Computed values

Q: What does DFT-LDA give for B8 BeSe?
A: The energy relative to the zinc blende structure is 449.9 meV/atom.

Q: What does MACE-MPA-0 (machine-learned potential) give for HfSiC2 in P3m1 (remark: without LO-TO splitting)?
A: The top optical phonon is 1113 cm-1.

Task: estimate the MACE-MPA-0 (machine-learned potential) result for MnFePtNi5 in Immm.
Answer: volume 12 Å³/atom

Q: What does WC give for NbWIr6 in P-6m2 (ε_[0001] = +1%, uniaxial)?
A: The density of states within about 0.2 eV of the Fermi level is 0.459 states/eV per atom.

Task: estimate the DFT (PBE) result for HfV2TiSi8 in Cm (in the HfZr2TiSi8 lattice).
Answer: density of states within about 0.4 eV of the Fermi level 0.543 states/eV per atom

Q: What does Buckingham (force field) give for rutile TiO2 in P4_2/mnm (ε_[100] = -2%, uniaxial)?
A: The energy relative to the unstrained cell is 1.929 meV/atom and the uniaxial stress, positive in tension is -2.998 GPa.

Q: What does PET-OMat-S (machine-learned potential) give for GaAl5P2Sb4 in Cm (ε_[010] = +1.5%, uniaxial)?
A: The volume is 27 Å³/atom.

Task: estimate the GFN1-xTB (tight binding) result for an isolated sheet of PbSe (remark: without LO-TO splitting).
Answer: top optical phonon 200 cm-1

Q: What does DFT (r2SCAN) give for In5Al2P2As5 in R3m (-1% uniaxial strain along [0001])?
A: The calculated smallest direct gap is 0.802 eV.

Task: estimate the PET-OMat-S (machine-learned potential) result for Ni2CoPd in P4/mmm.
Answer: energy of formation 0.0 eV/atom

Q: What does DFT (PBEsol) give for Ti2NF2I in Pmmm?
A: The volume is 15 Å³/atom.

Q: What does DFT (PBE) give for TaNb2C3 in Immm (+1% equibiaxial strain in (001))?
A: The density of states within about 0.2 eV of the Fermi level is 0.331 states/eV per atom.

Q: What does PET-OMat-S (machine-learned potential) give for defect chalcopyrite CdGa2S4 in I-4?
A: The energy of formation is -0.7 eV/atom.

Task: estimate the PET-MAD-S 1.6+D3(BJ) (machine-learned potential) result for Al4P3As in Pm.
Answer: volume 21 Å³/atom

Experiment gives Al0.25Ga0.75N (alloy, amorphous) an optical gap of 4.1 eV (film, from transmission cutoff near 300 nm, UV-visible transmission).
Task: estimate the HSE06@PBE result for Ga3AlN4 in Pm (at 10 GPa).
Answer: calculated band gap 4.1 eV

When GaAl3O6 (alloy, R-3c) is measured, the band gap is 7.88 eV (film, XPS energy-loss onset).
Task: estimate the r2SCAN0 result for GaAl3O6 in R-3.
Answer: calculated band gap 8.1 eV